DFT-HSE06 gives LaScAu2O6 (space group P2/m, monoclinic) a theoretical E_gap of 1.05 eV.
DFT-r2SCAN predicts that fergusonite lanthanum niobate (+2% equibiaxial strain in (010), other strain components zero) has an E_strain of 10.14 meV/atom and an average in-plane normal stress (+ tensile, − compressive) of 5.487 GPa.
DFT-PBEsol predicts that Na4Br3I (space group I-42m) has a G_VRH of 1.69 GPa, a modulus of elasticity (Hill average) of 4.87 GPa, a c11 of 15.02 GPa, a c12 of 13.16 GPa, a c13 of 13.01 GPa and a c33 of 13.26 GPa.
DFT (LDA) predicts that WSi (space group P4/nmm, tetragonal) (under uniaxial strain of +1% in the [100] direction) (remark: without LO-TO splitting) has an ω_max(Γ) of 387 cm^-1.
SevenNet-l3i5 (machine-learned potential) predicts that Zr4Ag4Al3Ga (space group Imm2, orthorhombic) has a formation energy from the elements of -0.34 eV atom⁻¹.
DFT-PBEsol gives Zr3C2N (space group I4/mmm, tetragonal) a N(E) within ~0.2 eV of EF of 0.228 states/eV per atom, a G_VRH of 182.7 GPa, a modulus of elasticity (Hill average) of 440.1 GPa, a c11 of 481.5 GPa, a c12 of 153.4 GPa and a c13 of 108.2 GPa.
r2SCAN+rVV10 gives Ba2Cu2Cd2S5 (space group C2/m, monoclinic) (under uniaxial strain of +2% in the [001] direction) a theoretical E_gap of 1.54 eV. In experiments on unstrained Ba2Cu2Cd2S5 (C2/m), the band gap is 2.21 eV (UV-vis diffuse reflectance).
DFT-PBEsol predicts that YScTi (space group I4mm, tetragonal) (cell parameters taken from YScZr) has a mean nearest-neighbour distance of 3.105 Å and a mean bond length between the Ti site and its 12 nearest neighbours of 3.182 Å.
DFT-PBEsol predicts that Na4Be4AsP3 (space group Imm2, orthorhombic) (remark: without LO-TO splitting) has an ω_max(Γ) of 665 cm^-1.
rVV10 gives SiSe2 (silicon diselenide) (space group Ibam, orthorhombic) (P = 6 GPa) (remark: without LO-TO splitting) an ω_max(Γ) of 484 cm^-1. When SiSe2 (bulk chain structure of edge-sharing tetrahedra, Ibam) at ambient pressure is measured, the highest zone-centre phonon is 515 cm⁻¹ (Raman).
DFT-r2SCAN gives TiCuAl4 (space group I4/mmm, tetragonal) a mean atomic volume of 18.5 Å3/atom.
MS-PBEl predicts that Mo2AlRh (space group Cmmm, orthorhombic) has a theoretical E_gap of 0.00 eV.
optB86b-vdW gives Sc3Co2Ga (space group P4/mmm, tetragonal) (under uniaxial strain of -1.2% in the [001] direction) a N(E) within ~0.2 eV of EF of 0.513 states/eV per atom, a degree of spin polarisation around EF of 28.19 % and a largest on-site spin moment of 0.627 μB.
r2SCAN+SOC gives Y2Fe4SiGe3 (space group Amm2) a net magnetic moment μ of 0.86 Bohr magnetons per atom.
DFT-PBEsol gives Hf2TiGeC4 (space group P3m1, trigonal) (remark: without LO-TO splitting) an ω_max(Γ) of 749 cm^-1.
SevenNet-0 (machine-learned potential) predicts that LaBiAl2O6 (space group Imm2, orthorhombic) has a formation energy from the elements of -2.72 eV atom⁻¹.
PET-OMat-S (machine-learned potential) gives HfLiZn (space group P-6m2, hexagonal) a compression modulus of 67 GPa.
BEEF-vdW gives Cu2SnSb (space group R-3m) a N(E) within ~0.2 eV of EF of 0.406 states/eV per atom and a ⟨vF⟩ of 10.77 10⁵ m/s.
rev-vdW-DF2 predicts that TiFe2Co2Au (space group Imm2, orthorhombic) (+2% equibiaxial strain in (001), other strain components zero) (remark: doubtful) has a theoretical E_gap of 0.00 eV.
DFT-r2SCAN predicts that dhcp palladium has an energy relative to the face-centred cubic (fcc) structure of 15.15 meV/atom.
DFT-PBEsol predicts that BeZn2SSe2 (space group Imm2, orthorhombic) has a lowest zone-centre optic mode frequency (negative when imaginary) of 70.88 cm^-1, a ⟨ε∞⟩ of 6.587, a mean phonon thermal conductivity κph at a temperature of 300 K of 14.96 W/(m K), a lattice thermal conductivity (κxx + κyy + κzz)/3 at 300 K with one isotope per element of 15.68 W/(m K) and a directionally averaged long-wavelength refractive index of 2.566.
DFT-PBEsol predicts that CeZrPd2Sb2 (space group C2/m, monoclinic) (+3% [11-20] uniaxial strain, lateral dimensions fixed) has a mean nearest-neighbour distance of 2.807 Å, a shortest Pd–X distance (X in the first shell) of 2.693 Å and a longest Pd bond length in the first coordination shell of 2.942 Å.
DFT-r2SCAN gives InB2As2Sb (space group Imm2, orthorhombic) a density of 6.010 g cm⁻³, a mean nearest-neighbour distance of 2.223 Å, a unit cell dimension a of 3.400 Å, a lattice parameter b of 12.21 Å, a c-axis length of 5.432 Å and a mean bond length between the In site and its 4 nearest neighbours of 2.792 Å.
r2SCAN+SOC predicts that BaNi2P2 (space group I4/mmm, tetragonal) (P = 4.5 GPa) has a mean atomic volume of 17.5 Å3/atom.
rVV10 gives AuPt2Zn (space group I-4m2, tetragonal) a N(E) within ~0.2 eV of EF of 0.583 states/eV per atom and a ⟨vF⟩ of 4.295 10⁵ m/s.
r2SCAN+SOC gives MoSi5C6 (space group P3m1, trigonal) a N(E) within ~0.4 eV of EF of 0.170 states/eV per atom.
HSE12 predicts that CaHfSb2 (space group R3m, rhombohedral) has a theoretical E_gap of 0.00 eV.
TPSS gives CSi11 (space group P-4m2, tetragonal) (remark: doubtful: it includes the strain energy of another functional's geometry) a formation energy from the elements of 0.13 eV atom⁻¹.
DFT (LDA) predicts that K3Li2I5 (space group Imm2, orthorhombic) (remark: doubtful) has a hole effective mass (harmonic mean over directions) of 1.523 m₀.
DFT-PBEsol predicts that TiSe (titanium monoselenide) (space group P63/mmc, hexagonal) (+1% [0001] uniaxial strain, lateral dimensions fixed) has a N(E) within ~0.2 eV of EF of 0.544 states/eV per atom, a ⟨vF⟩ of 2.484 10⁵ m/s, an E_strain of 0.937 meV/atom and a uniaxial tensile stress (negative in compression) of 2.642 GPa.
MACE-MPA-0 (machine-learned potential) gives Hf4NiGe (space group I422, tetragonal) a G_VRH of 52.07 GPa, a modulus of elasticity (Hill average) of 138.6 GPa, a c11 of 203.2 GPa, a c12 of 112.6 GPa, a c13 of 100.0 GPa and a c33 of 195.7 GPa.
DFT-r2SCAN predicts that TiRhAs (space group F-43m, cubic) has a formation energy from the elements of -1.02 eV atom⁻¹.